Simulation summary

## ordered Ge₁.₅Si₁.₅N₄ (space group R3, rhombohedral), +3% shear, axes [0001] and [11-20]
HSE06@PBE results
calculated smallest direct gap: 4.669 eV

## ordered W₀.₅Mo₀.₅Te₂ (space group P-6m2, hexagonal)
GW (G0W0 from PBE) results
calculated smallest direct gap: 1.286 eV

## ordered TiSi₀.₅Ge₀.₅O₄ (space group Immm, orthorhombic)
HSE06 results
calculated smallest direct gap: 2.801 eV

## ordered Ga₀.₅Al₀.₅Sb (space group P3m1, trigonal), under uniaxial strain of +1.5% in the [1-100] direction
HSE06@PBE results
calculated smallest direct gap: 0.682 eV

## TaAlPb₂O₆ (space group P4/mmm, tetragonal), +1% biaxial strain parallel to (001)
HSE06@PBE results
calculated smallest direct gap: 2.927 eV

## ordered Cd₀.₅Zn₀.₅S₀.₅Se₀.₅ (space group Pmm2, orthorhombic), +2.25% biaxial strain parallel to (100)
HSE06@PBE results
calculated smallest direct gap: 1.661 eV
experiment: Cd0.5Zn0.5S0.5Se0.5 (wurtzite, P63mc): band gap 2.45 eV (film, 300 K, optical transmission)

## GaAl4P5 (space group I-4m2), +1% biaxial strain in the (001) plane, other dimensions held
HSE06 results
calculated smallest direct gap: 2.381 eV

## NbTaO₅ (space group Pmn2₁, orthorhombic), +3% axial strain along [001] at fixed cross-section
r2SCAN+rVV10 results
calculated smallest direct gap: 3.030 eV

## BeK₄P₂ (space group R-3m, rhombohedral)
r2SCAN+D3(BJ) results
calculated smallest direct gap: 1.675 eV

## InSc₅N₆ (space group Cmmm, orthorhombic), +1.5% biaxial strain parallel to (100)
optB88-vdW results
calculated smallest direct gap: 0.566 eV

## RbCsSiBrI₅ (space group Imm2, orthorhombic), +0.8% biaxial strain parallel to (001)
HSE06@PBE results
calculated smallest direct gap: 1.116 eV

## ScTlSe2 (space group R-3m), -3.6% uniaxial strain along [0001], other dimensions held
r2SCAN results
calculated smallest direct gap: 1.084 eV